Computed values

Within SG4, Ga4TiV2 [I4/mmm] is found to have a near-Fermi-level density of states (DOS, window half-width ≈ 0.2 eV) of 0.395 states/eV per atom.

Within GGA-PBEsol, CaAuAs [Amm2] is found to have a volume per atom of 22 Å3/atom.

Within GGA-PBEsol, AuCd [Pnma] is found to have a formation energy of -0.2 eV/atom. In the lab, AuCd (phase not stated) shows a formation enthalpy of -9.28 kcal/mol (298.15 K).

Within PET-OMat-S (machine-learned potential), WZr4 [I4/m] (remark: without LO-TO splitting) is found to have an ω_max(Γ) of 179 cm⁻¹.

Within r²SCAN, chalcopyrite AgGaS2 [I-42d] (-3% biaxial strain in the (001) plane) is found to have a volume per atom of 21 Å3/atom. As measured, unstrained AgGaS2 (I-42d) has a volume of 21.30 Å³/atom (diffraction).

Within LDA, PtRuW2 [I4/mmm] is found to have a volume per atom of 15 Å3/atom.

Pt10SnGe [P-1] was studied in r²SCAN+SOC, where its near-Fermi-level density of states (DOS, window half-width ≈ 0.4 eV) equals 0.743 states/eV per atom.

Within GGA-PBEsol, B4MgSc [Pmma] (2/2 superlattice) is found to have a bulk modulus of 176 GPa.

BaCaO6RaW [F-43m] was studied in vdW-DF2, where its Voigt-Reuss-Hill Poisson ratio ν_VRH equals 0.256, its polycrystalline longitudinal sound velocity equals 5.192 km/s, its polycrystalline shear wave velocity equals 2.971 km/s and its Debye temperature ΘD from the average sound velocity equals 388.5 K.

Within DSH, GaIn3S2SeTe [Pm] is found to have a calculated band gap Eg of 1.9 eV.

AlSbSnTe4 [R3m] was studied in r²SCAN+rVV10, where its formation energy equals -0.3 eV/atom.

Within PET-OMat-S+D3(BJ) (machine-learned potential), AgBr3Na2 [I4/mmm] is found to have a volume per atom of 25 Å3/atom.